{"compound": "ZrTi₂Ga", "space_group": "Amm2", "method": "r2SCAN meta-GGA", "volume [Å³/atom]": 18.2}
{"compound": "La₃Ni₄I", "space_group": "P-6m2", "method": "r2SCAN+rVV10", "volume [Å³/atom]": 23.1}
{"compound": "ThBrCl", "space_group": "P-3m1", "method": "r2SCAN+rVV10", "volume [Å³/atom]": 29.0}
{"compound": "Na₂MgCl₄", "space_group": "Pbam", "method": "r2SCAN+rVV10", "volume [Å³/atom]": 21.7}
{"compound": "åkermanite (Ca₂MgSi₂O₇)", "method": "r2SCAN meta-GGA", "volume [Å³/atom]": 12.7, "observed": "volume 12.93 Å³/atom (diffraction)"}
{"compound": "Zn₃S₂F₂", "space_group": "I-4m2", "method": "r2SCAN+rVV10", "volume [Å³/atom]": 16.6}
{"compound": "Y₄Zr₃O₁₂", "space_group": "P-1", "method": "r2SCAN+rVV10", "volume [Å³/atom]": 13.2}
{"compound": "Ba₂Cu₂O₃", "space_group": "C2/m", "method": "r2SCAN meta-GGA", "volume [Å³/atom]": 21.1}